Computed values

MAX-phase Mo₂GaC, +1.2% biaxial strain in the (0001) plane / DFT (PBEsol) / volume: 13 Å³/atom
Ti₃C₂Al (space group P6₃/mmc) / DFT-LDA / volume: 12 Å³/atom
ordered Hg₀.₅Zn₀.₅Se (space group P3m1) / DFT (PBEsol) / volume: 26 Å³/atom
Hf₂CoNi₂Si₄ (space group Imm2), at 2.5 GPa / SCAN / volume: 15 Å³/atom
GeC (space group Pm), +2% uniaxial strain along [100] / r2SCAN meta-GGA / volume: 13 Å³/atom
simple cubic Bi / DFT (PBE) / volume: 35 Å³/atom [expt.: Bi (R-3m): volume = 34.99 Å³/atom (4 K, diffraction)]
NbAs (space group I41md) / DFT (PBEsol) / volume: 17 Å³/atom [expt.: volume = 17.39 Å³/atom (diffraction)]
Ge₂Sb₂Se₂Te₃ (space group Cm) / PET-MAD-S 1.6 (machine-learned potential) / volume: 30 Å³/atom